| compound | symmetry | case | functional | remark | result | experiment |
|---|---|---|---|---|---|---|
| PbTi<sub>2</sub>O<sub>5</sub> | #59 | - | DFT-r2SCAN | - | static relative permittivity 30.4 | - |
| RuPtCuAl3 | I4/mmm | - | DFT-PBEsol | doubtful: the cell and its end members may not have kept one structure | formation energy referenced to the P4/mmm phases of Ru<sub>2</sub>CuAl<sub>3</sub> and Pt<sub>2</sub>CuAl<sub>3</sub> -39.42 meV/atom | - |
| CdMnTe<sub>2</sub> | #25 | - | MACE-MPA-0 (machine-learned potential) | not the ground state | lowest optical phonon frequency at Γ (imaginary shown as negative) 25.88 cm^-1 | - |
| indium(III) phosphate | #141 | - | PET-OMAD-S (machine-learned potential) | - | B<sub>0</sub> 149 GPa | InPO4 (Cmcm): bulk modulus = 97 GPa (powder, synchrotron XRD in a diamond anvil cell) |
| Mg<sub>2</sub>CdTeO<sub>6</sub> | #146 | - | DFT-PBEsol | - | Debye temperature from elastic wave velocities 471.4 K | - |
| RbNa<sub>2</sub>As | #166 | - | DFT (LDA) | - | lowest optical phonon frequency at Γ (imaginary shown as negative) 32.18 cm^-1 | - |
| zinc-blende indium(III) phosphide | #216 | +2% biaxial strain in the (110) plane | LDA+SOC | - | volume 25.4 Å^3/atom | unstrained InP (F-43m): volume = 25.41 Å³/atom (diffraction) |
| Ca2Sb2O7 | C2/m | - | r2SCAN+D3(BJ) | without LO-TO splitting | highest-frequency Γ mode without LO–TO splitting 860 cm^-1 | - |
| LiHg<sub>2</sub>TlS<sub>4</sub> | #121 | - | DFT-PBEsol | - | elastic tensor component C<sub>33</sub> 58.26 GPa; elastic tensor component C<sub>44</sub> 22.32 GPa; VRH Poisson's ratio 0.357; aggregate compressional wave velocity V<sub>P</sub> 3.189 km/s; transverse elastic wave velocity in the polycrystal 1.505 km/s; Debye temperature from elastic wave velocities 174.0 K | - |
| ZrMnCoGe | F-43m | - | DFT-HSE06 | without LO-TO splitting | highest-frequency Γ mode without LO–TO splitting 278 cm^-1 | - |
| Ca<sub>3</sub>Al | #123 | on the lattice of Ca3Mg | vdW-DF3-opt1 | - | mean magnitude of the group velocity on the Fermi surface 2.328 10⁵ m/s | - |
| NbMoCuAl<sub>5</sub> | #25 | - | DFT-r2SCAN | - | volumetric mass density 5.383 g/cm³; average nearest-neighbour interatomic distance 2.640 Å; a-axis lattice constant 3.684 Å; lattice parameter b 3.765 Å; unit-cell parameter c 8.612 Å; mean distance between the copper site and the 12 closest atoms 2.740 Å | - |
| silver aluminium telluride | #115 | - | DFT-PBEsol | - | lowest optical phonon frequency at Γ (imaginary shown as negative) 38.51 cm^-1 | - |
| TaNbAsN | #25 | - | PET-OMAD-S (machine-learned potential) | - | lowest optical phonon frequency at Γ (imaginary shown as negative) 74.82 cm^-1 | - |
| Sc<sub>6</sub>In<sub>2</sub>O | #225 | - | DFT-PBEsol | - | calculated VBM–CBM gap 0.00 eV | - |
| PtSi | P4/nmm | - | HSEsol+SOC | - | calculated VBM–CBM gap 0.00 eV | PtSi (phase not stated): band gap = 0 eV (metallic, no gap) |